Simulation summary

At the HSE level, La7YBi7IO32 in P1 shows a theoretical electronic band gap of 1.45 eV. At the r²SCAN level, HgZn3Ge4I16 in Pm shows a V/N of 40.8 Å^3/atom. According to r2SCAN+U, K2FeGeSi2O9 in P-1, no. 2 has a modulus of rigidity of 48 GPa and a Young's modulus of 122 GPa. According to RPBE, Pt4Cu3Au12 in R3, no. 146 (slab: large) (remark: −0.81 eV on another face) has a DFT-RPBE adsorption energy E_ads of S of -1.33 eV. According to DD-RSH-CAM with spin-orbit coupling, LaTaO4 in C2/c, no. 15 has a theoretical minimum direct energy gap less the fundamental gap with the dielectric-dependent range-separated hybrid DD-RSH-CAM of 0.19 eV. According to r²SCAN, RbPd3GeSi in Ima2, no. 46 has a ΔHf of -0.48 eV atom⁻¹. At the the study of a defect in HSE06 (with r2SCAN's lattice and size correction) level, a Zr-on-Y substitution in M-YTaO4 shows a HSE06 donor transition level of the dopant below the conduction-band minimum of 0.74 eV, a defect acceptor charge transition level (CTL) relative to EV from the HSE06 hybrid functional of 5.38 eV and a HSE06 trap depth of the deepest defect level, relative to the nearest band edge of 0.74 eV. According to r2SCAN+rVV10, Ca4Ag4Bi4Ge4(OH)3Se14Cl in P-1 has a modulus of rigidity of 18 GPa and a Young's modulus of 48 GPa. According to r2SCAN+rVV10, CsY3HfZr4N9 in P3m1, no. 156 has a V/N of 13.8 Å^3/atom. According to r²SCAN, BaZn2(AsO4)2 in R-3, no. 148 has a net magnetization of 0.00 μ_B/atom. At the r²SCAN level, Y2RhCuAs2(121) in Pmmn, no. 59 shows an E_surf of 1.11 J m-2. At the r²SCAN level, Ti2Pd4Zn in I4/mmm, no. 139 shows a net magnetization of 0.00 μ_B/atom. At the r2SCAN+rVV10 level, CsY3Ga2Te4(001) in P2/m, no. 10 shows an E_surf of 0.23 J m-2. At the GGA-PBEsol level, Sc2Zr10Ga4C7Br in R-3m, no. 166 shows a ΔHf of -0.88 eV atom⁻¹. At the r2SCAN, from the Fermi surface level, Na3C2As in R-3m, no. 166 shows a mean free-carrier plasma frequency ωpl of 1.62 eV. According to r²SCAN, MoGaAl in Cmcm, no. 63 has a density of 7.07 g/cm3, an energy above the lowest-energy combination of other phases of 27 meV atom⁻¹, a cohesive energy per atom of 4.26 eV atom⁻¹ and a density of states at the Fermi level of 0.23 per eV per atom. At the r²SCAN level, Pd2CuAg in P63/mmc shows a V/N of 14.7 Å^3/atom. At the r²SCAN level, Lu5ScAl6O18 in Pmc2_1, no. 26 shows a bulk modulus B0 of 223 GPa. According to HSE, HfF3 in Pnma, no. 62 has a theoretical smallest direct gap of 2.40 eV. At the r²SCAN level, La11YRu36Si23C in Amm2, no. 38 shows a density of 8.28 g/cm3, an energy above the lowest-energy combination of other phases of 116 meV atom⁻¹, a cohesive energy per atom of 6.06 eV atom⁻¹ and a density of states at the Fermi level of 0.35 per eV per atom. At the HSE level, Pb3O4 in Pbam, no. 55 shows a V/N of 17.5 Å^3/atom. In experiments on Pb3O4 (P42/mbc), the volume is 18.20 Å³/atom (293 K, diffraction). At the the study of adsorption in HSE06 (starting from r2SCAN's structures) level, the (001) surface of Zr2NiGe2PS in P4/nmm shows a ΔE_H* (HSE06) of 0.87 eV, an E_ads of CO (HSE06) of -0.40 eV and a difference in adsorption energy (H minus CO) at the HSE06 level of 1.27 eV. At the r²SCAN level, KTlAl2As4S10 in P1, no. 1 shows a ΔHf of -0.64 eV atom⁻¹. According to r²SCAN, ordered WGe0.5Si1.5(001) in P4/nmm, no. 129 has a work function φ of 4.53 eV. At the r²SCAN level, Zn3CoSe4 in Pmc2_1, no. 26 shows a modulus of rigidity of 28 GPa and a Young's modulus of 75 GPa. According to GGA-PBEsol, Ti16Ga7C8Cl in P-6m2 has a theoretical electronic band gap of 0.00 eV. According to r²SCAN, HfMoB4 in Immm has a bulk modulus B0 of 283 GPa. At the r²SCAN level, the (20-23) surface of MnGe in P63/mmc shows an E_surf of 1.32 J m-2. At the the study of adsorption in HSE06+D4 (starting from r2SCAN's structures) level, Ti5Cu4(110) in I4/mmm, no. 139 shows a HSE06+D4 adsorption energy of chlorine of -3.18 eV. According to r²SCAN, Pt27Cu5 in Cmmm, no. 65 has a ΔHf of -0.09 eV atom⁻¹. According to HSE, NaGeS2 in P-1 has a theoretical electronic band gap of 2.88 eV. At the r²SCAN level, LaPd4Al(001) in P4/mmm, no. 123 shows an E_surf of 1.31 J m-2.